First-principles data

Compound; Space group; System; experiment; Functional; Remark; Average volume per atom [Å^3/atom]
NaCdF₃; R3c; -; -; BLYP+U; -; 15.4
Ca₃Sc₂O₆; I4/mmm; -; -; SG4; -; 13.6
zirconium disulfide; P6₃mc; -; -; rev-vdW-DF2; -; 22.7
CaMgPd₂Si₂; P3̄m1; uniaxial strain ε = +1% along [112̄0]; -; r²SCAN; -; 18.3
palladium(II) selenide; Fm3̄m; -; PdSe (P42/mbc): volume 19.50 Å³/atom (153 K, diffraction); rVV10; -; 19.2
Sc₃Ag₃VS₈; R3̄m; -; -; HSE06; doubtful; 20.1
Cu₃In; Fm3̄m; -; -; r²SCAN; -; 13.8
magnesium hexafluorostannate; P4/mmm; P4/mmm chemical order, 67% hetero-pairs; -; r²SCAN; -; 15.5
AlB2-type scandium diboride; P6/mmm; -; volume 10.08 Å³/atom (diffraction); revTPSS; -; 9.9
uranium diarsenide; Pnma; (100)-plane biaxial strain: +3.6%; unstrained UAs2 (P4/nmm): volume 21.15 Å³/atom (diffraction); SevenNet-0 (machine-learned potential); -; 21.7
ordered GaSbP₁.₂₅As₀.₇₅; Pmm2; -; -; WC; -; 22.0
ordered Cd₀.₂₅Zn₀.₇₅Se₀.₅Te₀.₅; R3m; -; -; GGA-PBEsol; -; 21.5
La6As2P3Te; C2/m; -; -; r²SCAN; -; 29.5
WTi₂S₂Se₄; P3m1; -; -; rev-vdW-DF2; -; 21.0
SrRu₂Ga₅; Immm; -; -; r²SCAN; -; 18.6
HgPbSe₂; P4̄m2; -; -; TM; -; 33.9
PrPtPdGa; P6₃mc; -; -; GGA-PBEsol; -; 19.0
Ti₂ZrRuN₄; P6̄m2; pressure: 3 GPa; -; HSE06; -; 10.2
Ti₇W₅; Cmmm; (001)-plane biaxial strain: -1.5%; -; EAM (force field); -; 16.6
ordered Cd₀.₅Mg₀.₅S₀.₅Se₀.₅; Pmm2; -; -; GGA-PBEsol; -; 25.3
TiRuAl₃; P3m1; -; -; GGA-PBEsol; -; 16.7
Zr₃Rh₂Ga₄; P6̄; -; -; PET-OMAD-S (machine-learned potential); -; 16.8
FrCsAu6Se4; C2/m; +0.8% biaxial strain in the (010) plane; -; GGA-PBEsol; -; 30.3
TaSiSe2; P63/mmc; -; -; SevenNet-l3i5 (machine-learned potential); -; 21.4